Simulation summary

tetragonal tin monoxide, sheet, layer count 2 by rev-vdW-DF2 → conduction band minimum below the vacuum level 3.55 eV; vs measured: SnO (P4/nmm): electron affinity = 3.8 eV (printed film about 4 nm thick, UPS)
InGaSe$_{2}$ (R3m, No. 160), point defect Sb$_{\mathrm{Se}}$ (next to 3 In), with 12.5% antimony by PBE+D3(BJ) → unit cell dimension a 3.915 Å, c-axis lattice parameter 24.37 Å, average distance from the impurity site to the 3 nearest atoms 2.803 Å, ΔV/V (per-atom volumes) 1.223 %
ZrHf$_{2}$CN$_{2}$ (C2, No. 5) by PBEsol → DOS within ~0.4 eV of E$_{F}$ 0.252 states/eV per atom
AuCuAl$_{2}$ (P2$_{1}$/m, No. 11) by RPBE (remark: doubtful: it includes the strain energy of another functional's geometry) → formation energy -0.18 eV per atom
Al2AsSb (P-4m2), neutral Al vacancy (next to 4 As), 32-atom cell, from the pure elements by PET-OMat-S (machine-learned potential) → E$_{f}$ 3.57 eV
Ru$_{2}$ZnSi (P4/mmm, No. 123) by PBEsol → formation energy -0.37 eV per atom
Mo4S5Se3 (Pm), neutral H interstitial, 24-atom cell, from the pure elements by PBE+D3(BJ) → E$_{f}$ 1.23 eV
4H-silver, (0001) surface plane, t$_{film}$ = 4.7 Å by PBE (remark: doubtful: it includes the strain energy of another functional's geometry) → surface energy per unit area 0.68 J m-2; vs measured: Ag (Fm-3m): mean surface energy = 1.14 J/m²
MoSSe (P6$_{3}$mc, No. 186), sheet, layer count 1 by r2SCAN → average electron effective mass 0.54 m₀
hexagonal close-packed sodium, (0001) surface plane, t$_{film}$ = 6.2 Å by PBEsol → surface energy per unit area 0.21 J m-2; vs measured: Na (bcc, Im-3m): mean surface energy = 0.273 J/m² (polycrystal, ultrasonic measurement)
ilmenite-type zinc metastannate (R-3, No. 148), point defect In$_{\mathrm{Sn}}$, sublattice concentration 1/8 by PBE+D3(BJ) (remark: doubtful: it includes the strain energy of another functional's geometry) → substitutional energy 1.87 eV
SnGeSiN$_{4}$ (P2$_{1}$/m, No. 11), (100) surface plane, t$_{film}$ = 14.2 Å by r2SCAN+D3(BJ) → conduction band minimum below the vacuum level 4.98 eV
Al$_{5}$InGa$_{2}$N$_{6}$As$_{2}$ (Imm2, No. 44) by PET-OMat-S (machine-learned potential) → bulk modulus B 118 GPa
ZnIn$_{2}$ (I4/mcm, No. 140) by LDA → theoretical band gap 0.00 eV
FeCoPt (Imm2), (100) surface, 6.6 Å film by PBEsol → mean nearest-neighbor separation 2.450 Å, height difference between the highest and lowest nuclei in the film 5.172 Å, minimum distance between any two atoms 2.383 Å
fluorite-type cobalt disilicide, (111) surface plane, t$_{film}$ = 12.4 Å by LDA → work function Φ 5.20 eV; vs measured: CoSi2 (Fm-3m): work function = 4.77 eV (photoemission in ultrahigh vacuum)
h-TiAl$_{2}$, neutral point defect V$_{\mathrm{Al}}$ (site 1 of 3), 36-site supercell, μ_Ti at the Ti-rich limit by PBEsol → E$_{f}$ 1.40 eV
LiI (Fm-3m), (110) surface, 10.5 Å film by RPBE → ionization energy 5.68 eV; vs measured: LiI (Fm-3m): ionisation energy = 7.3 eV (photoemission threshold)
wurtzite AlN (P63mc), Ge substituting for Al, under -0.5% of biaxial strain in the (0001) plane, 1 in 18 by HSE06+D3(BJ) → theoretical largest eigenvalue gap in the neighborhood of the Fermi level 4.162 eV, theoretical HOMO-LUMO gap 0.274 eV, highest spin moment of any atom 0.211 Bohr magnetons; vs measured: undoped AlN (2H, P63mc): band gap = 6.2 eV (direct)
CaTi$_{2}$O$_{5}$ (Pmmn, No. 59), (010) surface plane, t$_{film}$ = 17.6 Å by PBE → surface energy per unit area 0.63 J m-2
LiPt$_{7}$ (Fm-3m, No. 225), point defect Ni$_{\mathrm{Pt}}$ (next to 2 Li and 10 Pt), sublattice concentration 1/28 by PET-OMat-S (machine-learned potential) → substitutional energy 0.10 eV
V$_{2}$CoNiSiGe (I2$_{1}$2$_{1}$2$_{1}$, No. 24) by BLYP (remark: doubtful) → DOS within ~0.4 eV of E$_{F}$ 0.699 states/eV per atom, degree of spin polarisation around E$_{F}$ 61.91 %
α-strontium disilicide by WC → volume 23.1 Å³ per atom; vs measured: volume = 23.26 Å³/atom (diffraction)
TaWMoSi$_{6}$ (Fmm2, No. 42), neutral point defect V$_{\mathrm{Si}}$ (next to 3 Mo, 5 Si, 1 Ta and 1 W), calculated in a cell of 27 atoms by r2SCAN → mean radial displacement of the defect's first coordination shell (positive outward) 0.009 Å, largest host-atom relaxation distance 0.130 Å